Relaxed structures from a DFT study of Co on Zr's site in ZrO2 (P42/nmc)

They can include metastable forms and reference structures, such as a clean host or a free molecule. Learned potentials proposed many of the starting structures, and made any amorphous part.

A periodic cell (CoO96Zr47, charge +4, atomic moments summing to 2.8 μB), relaxed in r2SCAN with forces of up to 0.14 eV/Å left:
144
Lattice="0 -7.2017 10.4544 7.2017 -10.8025 0 7.2017 10.8025 0" pbc="T T T"
O 4.483 -2.746 0.249
O 8.061 -2.69 0.221
O 11.686 0.888 0.249
O 4.507 4.576 0.178
O 4.514 -6.337 0.275
O 8.085 -6.299 0.252
O 11.705 -2.691 0.282
O 8.051 0.897 0.26
O 8.062 4.461 0.267
O 8.122 8.09 0.267
O 0.95 0.886 0.358
O 4.478 0.887 0.404
Zr 4.567 2.803 1.191
Zr 7.994 -8.068 1.292
Zr 4.537 -4.541 1.335
Zr 8.088 -4.5 1.251
Zr 11.705 -4.464 1.289
Zr 0.945 -0.963 1.322
Zr 4.446 -0.985 1.307
Zr 8.035 -0.893 1.306
Zr 11.71 -0.902 1.306
Zr 8.059 2.664 1.321
Zr 11.644 2.672 1.31
Zr 8.047 6.273 1.306
O 9.925 -8.147 2.183
O 9.893 -4.474 2.338
O 9.876 -0.928 2.304
O 6.23 -8.126 2.396
O 6.34 -4.612 2.375
O 2.676 -4.489 2.371
O 2.694 -1.023 2.433
O 6.209 -0.794 2.406
O 13.557 -0.773 2.402
O 6.253 2.58 2.37
O 9.863 2.695 2.375
O 6.257 6.29 2.371
O 4.549 -2.799 2.819
O 8.055 -2.662 2.84
O 4.493 4.467 2.807
O 8.127 -6.384 2.877
O 4.483 -6.312 2.91
O 0.85 -2.751 2.866
O 11.739 -2.62 2.897
O 8.104 0.872 2.89
O 11.642 0.884 2.855
O 8.06 4.481 2.876
O 8.183 -9.661 3.032
O 4.32 0.94 3.157
Co 2.691 1.361 3.451
Zr 2.708 -2.899 3.816
Zr 6.192 -9.902 3.89
Zr 2.66 -6.378 3.91
Zr 6.305 -6.311 3.936
Zr 9.92 -6.165 3.876
Zr 6.302 -2.687 3.909
Zr 9.879 -2.638 3.874
Zr 9.86 0.907 3.913
Zr 6.263 4.532 3.925
Zr 13.502 -2.659 3.958
Zr 6.337 0.894 4.031
O 9.942 -8.178 4.68
O 2.438 0.117 4.813
O 10.014 -4.417 4.935
O 6.612 -8.221 5.008
O 2.822 -4.623 4.953
O 13.543 -4.474 4.977
O 6.244 -4.447 4.972
O 6.359 -0.972 5.027
O 9.922 -0.87 4.975
O 9.917 2.674 5.011
O 6.329 2.75 4.982
O 6.507 -11.622 5.06
O 4.256 -2.556 5.413
O 4.587 -9.885 5.461
O 4.69 -6.384 5.539
O 11.653 -6.316 5.459
O 8.206 -6.244 5.482
O 1.127 -2.684 5.467
O 8.17 -2.706 5.462
O 11.815 -2.632 5.518
O 8.062 0.903 5.492
O 8.129 4.498 5.507
O 8.664 -10.202 5.577
O 4.757 0.87 5.615
Zr 11.785 -8.111 6.525
Zr 0.909 -4.534 6.547
Zr 4.505 -4.482 6.507
Zr 8.104 -4.451 6.543
Zr 11.698 -4.478 6.543
Zr 8.124 -0.912 6.537
Zr 11.66 -0.863 6.549
Zr 4.46 -8.114 6.602
Zr 8.043 -7.966 6.617
Zr 4.616 -0.896 6.621
Zr 8.113 2.707 6.568
Zr 7.968 -11.906 6.754
O 9.921 -8.165 7.426
O 9.912 -11.76 7.463
O 2.702 -4.439 7.546
O 2.693 -8.084 7.622
O 6.262 -8.082 7.633
O 9.881 -4.596 7.566
O 6.33 -4.541 7.574
O 13.513 -4.499 7.584
O 9.91 -0.912 7.599
O 6.325 2.694 7.622
O 6.185 -11.784 7.699
O 6.367 -0.922 7.65
O 8.028 -9.949 8.009
O 4.563 -2.723 8.046
O 8.059 -13.501 8.13
O 4.479 -9.895 8.096
O 8.093 -6.415 8.106
O 0.911 -6.276 8.138
O 11.724 -6.329 8.094
O 11.646 -2.811 8.128
O 8.125 -2.729 8.084
O 8.116 0.899 8.107
O 4.47 -6.262 8.164
O 4.51 0.851 8.158
Zr 9.864 -9.897 9.09
Zr 9.933 -6.294 9.134
Zr 2.744 -2.697 9.091
Zr 6.338 -2.685 9.145
Zr 6.222 -13.539 9.198
Zr 2.688 -9.937 9.177
Zr 6.265 -9.911 9.178
Zr 2.689 -6.301 9.213
Zr 6.28 -6.323 9.17
Zr 13.498 -6.325 9.161
Zr 9.884 -2.722 9.18
Zr 6.319 0.91 9.175
O 9.861 -11.686 10.126
O 9.884 -8.113 10.116
O 2.748 -4.462 10.14
O 6.318 -15.341 10.233
O 6.278 -11.712 10.242
O 2.712 -8.125 10.234
O 6.252 -8.12 10.226
O 13.518 -8.105 10.232
O 6.247 -4.495 10.193
O 9.89 -4.526 10.213
O 6.34 -0.891 10.225
O 9.882 -0.944 10.215

A periodic cell (CoO40Zr19, charge +4, atomic moments summing to 2.7 μB), relaxed in r2SCAN with forces of up to 0.37 eV/Å left:
60
Lattice="3.6008 7.2017 -5.2272 3.6008 7.2017 5.2272 7.2017 -3.6008 -5.2272" pbc="T T T"
O 9.874 2.838 -8.069
O 9.971 6.065 -8.053
O 7.977 4.408 -7.669
Zr 6.207 4.355 -6.625
Zr 9.78 4.437 -6.606
O 6.267 6.276 -5.583
O 10.102 2.735 -5.465
O 13.456 9.916 -5.503
O 6.231 2.653 -5.44
O 10.042 6.182 -5.415
O 8.123 0.969 -5.089
O 8.17 4.433 -5.117
O 11.766 8.078 -5.031
O 8.152 8.046 -4.91
O 6.315 6.215 -4.099
Zr 4.24 6.252 -4.082
Zr 8.091 -0.806 -3.997
Zr 4.563 2.727 -3.976
Zr 8.4 6.193 -4.03
Zr 7.996 9.917 -3.994
Zr 11.619 9.871 -3.958
Zr 8.095 2.712 -3.907
Zr 11.828 6.331 -3.908
O 6.246 10.111 -2.996
O 9.879 2.734 -2.86
O 2.826 2.751 -2.863
O 6.311 2.801 -2.84
O 9.962 6.512 -2.806
O 9.766 9.713 -2.827
O 8.005 0.931 -2.456
O 4.609 4.74 -2.462
O 8.1 11.7 -2.481
O 8.091 4.698 -2.446
O 11.828 8.173 -2.415
O 4.606 0.836 -2.346
O 4.887 7.925 -1.987
O 7.572 7.991 -2.038
Zr 2.745 0.992 -1.422
Zr 6.25 11.657 -1.426
Zr 6.342 0.828 -1.254
Zr 6.345 4.381 -1.303
Zr 2.844 4.567 -1.341
Zr 9.89 4.561 -1.255
Zr 10.08 8.108 -1.335
Co 6.271 8.033 -0.884
O 6.341 6.259 -0.372
O 6.238 9.847 -0.385
O 2.74 2.724 -0.317
O 6.354 2.634 -0.227
O 9.806 6.401 -0.2
O 7.988 11.656 0.111
O 4.586 4.455 0.162
O 8.072 4.483 0.207
O 0.814 0.943 0.334
O 7.775 8.098 0.397
O 4.947 8.066 0.481
Zr 4.501 6.226 1.315
Zr 8.084 6.253 1.327
O 6.289 6.324 2.418
O 4.478 8.241 2.925

A periodic cell (CoO96Zr47, charge +7), relaxed in r2SCAN with forces of up to 0.13 eV/Å left:
144
Lattice="0 -7.2017 10.4544 7.2017 -10.8025 0 7.2017 10.8025 0" pbc="T T T"
O 8.078 -6.2 0.176
O 8.073 -2.681 0.207
O 11.742 -2.689 0.22
O 8.098 0.895 0.239
O 11.756 0.887 0.246
O 8.114 8.031 0.24
O 4.531 -6.325 0.281
O 4.466 -2.695 0.268
O 4.436 0.898 0.325
O 4.475 4.527 0.257
O 8.093 4.458 0.269
O 0.892 0.899 0.388
Zr 8.018 -7.978 1.161
Zr 11.714 -4.476 1.248
Zr 4.526 -4.506 1.286
Zr 8.074 -4.432 1.294
Zr 0.922 -0.99 1.254
Zr 4.447 -0.922 1.333
Zr 8.077 -0.907 1.29
Zr 11.742 -0.903 1.3
Zr 4.551 2.744 1.283
Zr 8.131 2.664 1.313
Zr 11.733 2.669 1.322
Zr 8.063 6.245 1.342
O 9.769 -8.432 2.212
O 9.902 -0.96 2.302
O 6.402 -8.354 2.417
O 2.734 -4.56 2.425
O 6.292 -4.467 2.396
O 9.92 -4.468 2.365
O 6.252 -0.809 2.417
O 13.62 -0.69 2.434
O 6.352 2.676 2.403
O 9.909 2.708 2.381
O 6.248 6.216 2.401
O 2.63 -0.499 2.469
O 8.122 -6.351 2.809
O 0.926 -2.72 2.81
O 8.15 0.873 2.837
O 11.608 0.874 2.846
O 4.594 -6.436 2.896
O 8.064 -2.661 2.859
O 4.43 -2.624 2.861
O 11.792 -2.602 2.855
O 4.415 4.337 2.863
O 8.1 4.489 2.917
O 4.527 1.139 2.957
Co 2.879 1.249 3.556
Zr 9.932 -2.623 3.845
Zr 2.75 -6.43 3.886
Zr 9.88 -6.125 3.926
Zr 2.687 -3.004 3.92
Zr 6.281 -2.715 3.923
Zr 13.544 -2.659 3.946
Zr 6.443 0.871 3.918
Zr 9.874 0.896 3.948
Zr 6.083 -9.918 3.96
Zr 6.352 -6.339 3.979
Zr 6.289 4.486 3.958
O 8.345 -9.872 4.091
O 10.229 -8.184 4.675
O 3.289 0.134 4.906
O 2.644 -4.697 5.013
O 6.296 -4.521 4.983
O 9.858 -4.377 4.971
O 13.614 -4.428 4.98
O 9.879 -0.89 4.991
O 6.058 2.595 5.015
O 9.886 2.664 5.04
O 6.404 -11.683 5.087
O 6.43 -8.161 5.071
O 6.167 -0.878 5.077
O 1.167 -2.611 5.436
O 4.52 -9.908 5.458
O 8.373 -9.933 5.487
O 4.568 -6.371 5.514
O 8.233 -6.322 5.466
O 11.666 -6.197 5.471
O 4.312 -2.739 5.475
O 7.986 -2.653 5.487
O 11.742 -2.657 5.462
O 8.041 0.903 5.452
O 7.91 4.407 5.544
O 4.321 0.635 5.566
Zr 8.1 -4.45 6.545
Zr 4.446 -8.122 6.609
Zr 11.754 -7.936 6.59
Zr 0.878 -4.557 6.556
Zr 4.488 -4.594 6.588
Zr 11.693 -4.416 6.563
Zr 8.124 -0.894 6.555
Zr 11.656 -0.908 6.574
Zr 8.11 2.673 6.618
Zr 7.971 -11.822 6.698
Zr 7.992 -7.996 6.668
Zr 4.635 -1.16 6.768
O 9.898 -8.166 7.444
O 9.904 -11.765 7.468
O 9.902 -4.599 7.588
O 6.309 -4.546 7.607
O 13.472 -4.513 7.608
O 2.684 -4.438 7.589
O 9.88 -0.908 7.618
O 6.209 -11.74 7.691
O 2.681 -8.087 7.659
O 6.232 -8.087 7.687
O 6.401 -0.995 7.718
O 6.317 2.712 7.652
O 8.047 -9.932 8.004
O 4.549 0.829 8.041
O 8.035 -13.484 8.062
O 4.469 -9.907 8.097
O 8.078 -6.386 8.104
O 11.708 -6.386 8.094
O 4.456 -6.269 8.149
O 8.145 -2.8 8.109
O 4.546 -2.739 8.145
O 11.651 -2.726 8.093
O 8.1 0.899 8.087
O 0.909 -6.254 8.16
Zr 9.909 -9.889 9.059
Zr 9.9 -6.29 9.15
Zr 2.67 -2.685 9.124
Zr 6.234 -13.475 9.172
Zr 2.682 -9.948 9.182
Zr 6.258 -9.881 9.187
Zr 2.681 -6.299 9.241
Zr 6.272 -6.31 9.192
Zr 13.502 -6.322 9.188
Zr 6.374 -2.731 9.211
Zr 9.901 -2.725 9.199
Zr 6.319 0.877 9.181
O 9.914 -11.66 10.134
O 9.919 -8.12 10.124
O 6.32 -15.284 10.227
O 6.251 -11.674 10.25
O 13.567 -8.135 10.249
O 9.943 -4.531 10.238
O 2.649 -4.448 10.195
O 9.915 -0.941 10.243
O 2.668 -8.141 10.273
O 6.245 -8.098 10.269
O 6.245 -4.523 10.261
O 6.319 -0.924 10.265

A periodic cell (CoO40Zr19, charge +7), relaxed in r2SCAN with forces of up to 0.55 eV/Å left:
60
Lattice="3.6008 7.2017 -5.2272 3.6008 7.2017 5.2272 7.2017 -3.6008 -5.2272" pbc="T T T"
O 10.105 2.926 -7.963
O 10.062 6.006 -7.926
O 8.037 4.322 -7.654
Zr 6.163 4.468 -6.635
Zr 9.786 4.476 -6.359
O 6.208 6.249 -5.469
O 6.151 2.682 -5.409
O 13.464 10.011 -5.392
O 9.872 2.632 -5.335
O 9.816 6.345 -5.324
O 8.008 1.001 -5.229
O 11.951 7.877 -5.182
O 8.071 4.497 -5.1
O 7.892 8.142 -4.885
Zr 7.886 -0.708 -4.154
Zr 4.498 6.26 -4.055
Zr 8.056 2.734 -3.983
Zr 8.055 6.311 -3.95
Zr 4.564 2.877 -3.91
Zr 11.697 6.182 -3.863
Zr 11.793 9.838 -3.92
O 4.692 0.798 -3.577
O 2.746 2.6 -2.812
O 9.943 6.4 -2.771
O 9.857 9.784 -2.848
O 6.329 2.719 -2.745
O 9.845 2.761 -2.75
O 6.191 6.39 -2.73
O 6.045 9.71 -2.75
O 8.127 0.869 -2.61
O 4.523 4.507 -2.596
O 11.858 8.191 -2.557
O 7.925 11.541 -2.603
O 8.094 4.607 -2.508
O 5.48 8.587 -2.303
O 8.037 7.945 -2.207
O 4.549 0.675 -2.133
Zr 6.332 4.42 -1.408
Zr 2.802 4.596 -1.377
Zr 10.081 8.192 -1.436
Zr 6.281 11.95 -1.388
Zr 6.535 0.79 -1.27
Zr 9.809 4.621 -1.339
Co 6.633 7.807 -1.252
Zr 2.591 1.012 -1.152
O 6.665 6.44 -0.287
O 6.376 2.553 -0.179
O 6.908 9.11 -0.209
O 2.703 2.887 -0.132
O 9.723 6.43 -0.14
O 4.729 4.629 0.017
O 7.903 11.7 0.014
O 8.02 4.442 0.118
O 4.413 8.079 0.15
O 0.917 1 0.289
Zr 4.648 2.822 1.08
Zr 4.407 6.351 1.328
Zr 8.144 5.944 1.478
O 6.232 6.099 2.303
O 4.467 8.085 2.857

A periodic cell (CoO96Zr47, charge +7), relaxed in r2SCAN with forces of up to 0.10 eV/Å left:
144
Lattice="0 -7.2017 10.4544 7.2017 -10.8025 0 7.2017 10.8025 0" pbc="T T T"
O 8.096 -6.158 0.108
O 8.106 -2.617 0.148
O 11.764 -2.634 0.143
O 4.525 4.602 0.139
O 4.568 -6.305 0.229
O 4.48 -2.679 0.237
O 8.096 0.937 0.158
O 11.821 0.928 0.211
O 8.08 4.449 0.218
O 8.132 8.04 0.197
O 0.964 0.934 0.376
O 4.314 0.94 0.517
Zr 8.002 -7.939 1.089
Zr 4.515 -4.487 1.248
Zr 11.745 -4.41 1.173
Zr 0.938 -0.984 1.218
Zr 4.618 2.849 1.17
Zr 8.083 -4.393 1.261
Zr 8.1 -0.842 1.267
Zr 11.805 -0.838 1.274
Zr 8.148 2.686 1.296
Zr 11.743 2.705 1.29
Zr 8.09 6.23 1.312
Zr 4.454 -0.905 1.397
O 6.289 -4.404 2.333
O 9.969 -4.422 2.332
O 9.941 -0.914 2.267
O 6.31 -0.8 2.339
O 6.304 2.581 2.345
O 9.936 2.724 2.342
O 6.254 6.182 2.338
O 6.5 -11.417 2.42
O 6.415 -8.281 2.377
O 2.742 -4.538 2.394
O 9.844 -8.13 2.483
O 2.511 -0.792 2.596
O 8.121 -6.25 2.698
O 0.878 -2.811 2.769
O 4.451 -2.612 2.834
O 8.11 -2.649 2.806
O 11.838 -2.568 2.769
O 8.174 0.897 2.793
O 11.666 0.887 2.834
O 4.429 4.359 2.772
O 9.117 -9.208 2.876
O 4.589 -6.383 2.855
O 8.099 4.456 2.868
O 4.364 0.689 3.263
Zr 9.895 -5.99 3.841
Zr 9.986 -2.553 3.777
Zr 2.751 -6.371 3.885
Zr 6.373 -6.368 3.873
Zr 2.676 -2.872 3.872
Zr 6.309 -2.755 3.888
Zr 13.558 -2.704 3.927
Zr 6.417 0.918 3.878
Zr 9.912 0.925 3.894
Zr 6.282 4.501 3.888
Zr 6.18 -9.924 3.993
Co 2.79 0.614 4.099
O 6.527 -4.625 4.899
O 13.54 -4.474 4.949
O 9.726 -4.283 4.907
O 5.933 -0.823 4.926
O 6.266 -11.744 5.028
O 6.42 -8.109 4.997
O 2.587 -4.631 4.987
O 9.893 -0.858 4.962
O 3.037 -0.811 5.022
O 6.043 2.656 4.954
O 9.865 2.67 5.004
O 10.305 -8.771 5.069
O 8.192 -10.056 5.158
O 4.57 -9.877 5.436
O 8.447 -6.459 5.364
O 11.535 -6.165 5.352
O 4.505 -2.953 5.397
O 11.679 -2.69 5.396
O 1.043 -2.643 5.389
O 7.975 0.885 5.422
O 4.527 -6.351 5.476
O 7.843 -2.563 5.47
O 7.925 4.421 5.516
Zr 8.061 -11.73 6.536
Zr 8.113 -8.179 6.457
Zr 11.786 -7.842 6.532
Zr 0.916 -4.538 6.527
Zr 8.117 -4.474 6.462
Zr 11.729 -4.405 6.532
Zr 11.719 -0.92 6.509
Zr 4.494 -8.108 6.585
Zr 4.479 -4.639 6.612
Zr 4.58 -1.263 6.581
Zr 8.167 -0.877 6.569
Zr 8.143 2.688 6.581
O 4.66 0.845 6.701
O 9.915 -11.773 7.536
O 9.938 -8.149 7.487
O 6.33 -4.553 7.543
O 9.939 -4.534 7.541
O 6.299 -11.713 7.59
O 2.715 -8.089 7.631
O 6.338 -8.09 7.568
O 2.702 -4.509 7.628
O 13.496 -4.525 7.564
O 6.367 -0.98 7.616
O 9.928 -0.906 7.593
O 6.339 2.731 7.644
O 8.083 -13.512 8.001
O 8.084 -9.914 7.954
O 8.141 -6.332 7.977
O 11.732 -6.316 8.039
O 11.71 -2.691 8.032
O 4.513 -9.895 8.059
O 4.535 -2.768 8.052
O 8.163 -2.779 8.053
O 4.549 0.85 8.146
O 8.16 0.898 8.056
O 0.942 -6.276 8.159
O 4.506 -6.317 8.197
Zr 6.306 -13.416 9.097
Zr 6.276 -9.828 9.139
Zr 9.798 -9.829 9.119
Zr 6.401 -6.307 9.075
Zr 13.527 -6.296 9.136
Zr 9.903 -6.249 9.079
Zr 6.374 -2.696 9.117
Zr 9.932 -2.717 9.13
Zr 2.671 -2.625 9.091
Zr 2.757 -9.926 9.166
Zr 6.454 0.913 9.185
Zr 2.711 -6.275 9.27
O 9.928 -8.047 10.119
O 6.393 -15.247 10.175
O 6.294 -11.632 10.186
O 9.906 -11.619 10.157
O 13.608 -8.103 10.24
O 6.219 -8.045 10.199
O 6.197 -4.516 10.176
O 9.962 -4.509 10.197
O 6.366 -0.895 10.196
O 9.924 -0.939 10.21
O 2.686 -8.129 10.282
O 2.686 -4.395 10.268

A periodic cell (CoO40Zr19, charge +7), relaxed in r2SCAN with forces of up to 0.19 eV/Å left:
60
Lattice="3.6008 7.2017 -5.2272 3.6008 7.2017 5.2272 7.2017 -3.6008 -5.2272" pbc="T T T"
O 10.035 2.898 -7.989
O 10.209 5.905 -7.915
O 8.06 4.42 -7.6
Zr 6.174 4.46 -6.585
Zr 9.825 4.398 -6.392
O 6.079 2.628 -5.394
O 6.253 6.238 -5.396
O 13.435 10.024 -5.407
O 9.95 2.641 -5.309
O 9.864 6.25 -5.318
O 8.084 0.992 -5.181
O 8.079 4.417 -5.104
O 11.829 8.011 -5.087
O 8.008 8.091 -4.91
Zr 8.088 -0.749 -4.108
Zr 8.136 6.211 -4.062
Zr 4.363 6.304 -4.148
Zr 8.141 9.999 -4.026
Zr 8.075 2.693 -3.892
Zr 4.528 2.837 -3.879
Zr 11.679 6.271 -3.854
Zr 11.726 9.883 -3.945
Zr 4.704 -1.135 -3.594
O 2.744 2.52 -2.917
O 6.174 9.96 -2.876
O 6.283 2.731 -2.751
O 9.928 9.86 -2.826
O 9.836 2.724 -2.741
O 9.844 6.484 -2.741
O 4.515 4.511 -2.571
O 6.42 6.287 -2.56
O 5.599 7.429 -2.577
O 8.019 0.928 -2.53
O 8.084 4.569 -2.504
O 11.866 8.154 -2.512
O 8.034 11.682 -2.52
O 4.656 0.691 -2.359
O 8.006 8.521 -2.268
Co 6.444 8.684 -1.626
Zr 10.105 8.183 -1.4
Zr 6.216 11.82 -1.398
Zr 2.735 0.901 -1.329
Zr 6.322 4.306 -1.336
Zr 2.821 4.603 -1.344
Zr 9.8 4.658 -1.291
Zr 6.388 0.817 -1.243
O 6.683 7.404 -0.368
O 6.478 9.854 -0.392
O 2.822 2.831 -0.273
O 6.339 2.581 -0.162
O 9.771 6.468 -0.066
O 4.803 4.692 0.1
O 4.54 8.107 0.15
O 7.938 11.71 0.076
O 0.908 1 0.211
O 7.928 4.602 0.171
O 7.652 7.776 0.397
Zr 4.421 6.349 1.422
O 6.291 6.296 2.365
O 4.411 8.146 2.851

A periodic cell (CoO96Zr47, charge +7), relaxed in r2SCAN with forces of up to 0.12 eV/Å left:
144
Lattice="0 -7.2017 10.4544 7.2017 -10.8025 0 7.2017 10.8025 0" pbc="T T T"
O 8.125 -6.186 0.141
O 4.503 -2.767 0.188
O 11.78 -2.666 0.218
O 8.062 -2.644 0.215
O 8.075 0.897 0.223
O 4.463 4.541 0.241
O 8.104 7.984 0.181
O 4.545 -6.35 0.268
O 11.833 0.883 0.259
O 8.091 4.437 0.266
O 0.924 0.909 0.359
O 4.348 0.892 0.471
Zr 8.06 -7.958 1.128
Zr 0.813 -1.021 1.141
Zr 11.722 -4.478 1.249
Zr 4.582 -1.02 1.208
Zr 4.54 -4.549 1.275
Zr 8.069 -4.418 1.278
Zr 8.124 -0.888 1.298
Zr 11.745 -0.891 1.318
Zr 11.792 2.647 1.333
Zr 8.147 2.665 1.334
Zr 4.539 2.789 1.298
Zr 8.073 6.224 1.333
O 9.912 -4.418 2.333
O 9.926 -0.918 2.327
O 6.496 -8.402 2.415
O 9.744 -8.08 2.361
O 2.745 -4.577 2.412
O 6.295 -4.406 2.377
O 6.247 -0.732 2.407
O 13.622 -0.701 2.428
O 6.351 2.668 2.39
O 9.948 2.709 2.382
O 6.28 6.234 2.396
O 0.921 -2.724 2.748
O 2.033 0.175 2.704
O 8.062 -6.216 2.773
O 4.47 -2.666 2.798
O 11.785 -2.605 2.843
O 2.883 -0.948 2.765
O 8.177 0.902 2.837
O 4.624 -6.413 2.873
O 8.06 -2.595 2.866
O 11.662 0.895 2.877
O 4.458 4.451 2.858
O 8.116 4.473 2.921
O 4.397 1.326 3.053
Co 2.807 1.502 3.657
Zr 2.781 -6.425 3.874
Zr 9.86 -6.101 3.853
Zr 2.684 -3.011 3.884
Zr 6.277 -2.687 3.92
Zr 13.562 -2.66 3.895
Zr 9.939 -2.609 3.86
Zr 6.445 0.904 3.9
Zr 9.914 0.924 3.941
Zr 6.164 -9.907 4.031
Zr 6.366 -6.278 3.982
Zr 6.287 4.528 3.955
O 10.125 -8.05 4.843
O 9.78 -4.376 4.943
O 3.075 0.266 4.921
O 6.313 -8.085 5.034
O 2.568 -4.706 5.009
O 6.291 -4.48 4.984
O 13.629 -4.383 4.985
O 9.87 -0.854 4.996
O 5.93 2.576 4.984
O 6.314 -11.735 5.057
O 6.058 -0.809 5.056
O 9.889 2.681 5.064
O 8.107 -9.872 5.331
O 8.185 -6.328 5.434
O 4.293 -2.74 5.446
O 11.66 -2.67 5.445
O 1.19 -2.542 5.377
O 8.001 0.939 5.437
O 4.549 -9.895 5.463
O 4.521 -6.322 5.521
O 11.687 -6.155 5.474
O 7.942 -2.604 5.498
O 7.821 4.394 5.567
O 4.087 0.65 5.652
Zr 0.895 -4.511 6.542
Zr 8.111 -4.444 6.531
Zr 8.002 -11.682 6.582
Zr 4.479 -8.098 6.611
Zr 8.036 -8.095 6.551
Zr 11.745 -7.906 6.614
Zr 4.483 -4.564 6.592
Zr 11.705 -4.398 6.554
Zr 8.141 -0.857 6.552
Zr 11.674 -0.909 6.553
Zr 8.153 2.698 6.649
Zr 4.644 -1.154 6.747
O 9.908 -11.767 7.423
O 9.89 -8.144 7.497
O 6.255 -11.678 7.638
O 6.298 -8.103 7.631
O 6.306 -4.545 7.598
O 9.924 -4.548 7.579
O 13.473 -4.535 7.611
O 2.7 -4.424 7.589
O 9.886 -0.894 7.615
O 6.327 2.75 7.634
O 2.708 -8.073 7.701
O 6.411 -0.971 7.712
O 8.04 -13.488 8.002
O 8.098 -9.933 8.036
O 4.559 0.85 8.031
O 4.482 -9.891 8.072
O 11.699 -6.371 8.106
O 8.103 -6.329 8.065
O 8.146 -2.802 8.113
O 4.555 -2.727 8.122
O 11.689 -2.679 8.079
O 8.115 0.918 8.066
O 4.484 -6.289 8.195
O 0.944 -6.239 8.165
Zr 6.281 -13.468 9.128
Zr 6.29 -9.909 9.134
Zr 9.93 -9.864 9.077
Zr 6.345 -6.288 9.139
Zr 9.879 -6.293 9.135
Zr 2.659 -2.671 9.093
Zr 2.703 -9.972 9.168
Zr 13.515 -6.286 9.155
Zr 9.918 -2.757 9.184
Zr 6.373 -2.746 9.205
Zr 6.325 0.833 9.154
Zr 2.701 -6.314 9.276
O 9.936 -11.637 10.105
O 6.354 -15.261 10.216
O 6.292 -11.696 10.22
O 6.201 -8.093 10.23
O 9.926 -8.096 10.172
O 13.623 -8.139 10.22
O 9.957 -4.552 10.237
O 6.202 -4.537 10.248
O 2.664 -4.446 10.2
O 9.923 -0.965 10.233
O 6.309 -0.944 10.256
O 2.679 -8.172 10.355

A periodic cell (CoO40Zr19, charge +6, atomic moments summing to 0.9 μB), relaxed in r2SCAN with forces of up to 0.24 eV/Å left:
60
Lattice="3.6008 7.2017 -5.2272 3.6008 7.2017 5.2272 7.2017 -3.6008 -5.2272" pbc="T T T"
O 10.039 2.788 -7.973
O 9.928 6.11 -7.906
O 8.036 4.396 -7.629
Zr 6.2 4.374 -6.53
Zr 9.839 4.377 -6.428
O 6.307 6.178 -5.452
O 6.305 2.646 -5.336
O 9.921 2.58 -5.305
O 9.988 6.189 -5.315
O 13.488 10.004 -5.323
O 4.378 4.402 -5.057
O 8.145 4.404 -5.057
O 8.119 0.826 -5.049
O 11.797 8.077 -4.98
O 8.153 8.04 -4.945
Zr 8.082 6.18 -3.987
Zr 8.012 -0.937 -3.912
Zr 8.158 2.632 -3.93
Zr 4.603 6.219 -3.939
Zr 11.768 9.88 -3.879
Zr 4.617 2.687 -3.768
Zr 11.649 6.292 -3.813
O 6.619 9.505 -3.044
O 2.741 2.543 -2.924
O 6.337 6.199 -2.757
O 9.864 9.69 -2.778
O 9.863 2.615 -2.654
O 6.424 2.653 -2.743
O 9.76 6.566 -2.706
O 4.558 4.384 -2.478
O 8.231 4.486 -2.486
O 8.027 11.565 -2.494
O 8.207 0.647 -2.408
O 4.608 0.823 -2.41
O 11.868 8.096 -2.423
O 7.078 8.549 -2.258
O 4.601 8.251 -2.213
Zr 6.437 4.386 -1.454
Zr 2.752 0.903 -1.261
Zr 2.818 4.533 -1.347
Zr 6.382 0.733 -1.228
Zr 9.866 4.559 -1.237
Zr 10.147 8.075 -1.244
Zr 6.277 11.843 -1.201
Co 5.783 8.199 -0.986
O 2.976 2.806 -0.268
O 5.981 9.758 -0.334
O 6.425 2.607 -0.232
O 7.055 7.341 -0.06
O 9.946 6.257 -0.036
O 8.198 8.18 -0.022
O 4.954 4.763 0.111
O 7.948 4.581 0.181
O 1.119 0.891 0.335
O 4.513 7.93 0.287
Zr 4.783 2.86 1.012
Zr 8.148 6.133 1.538
Zr 4.405 6.247 1.519
O 6.268 6.277 2.409
O 4.421 8.161 2.909
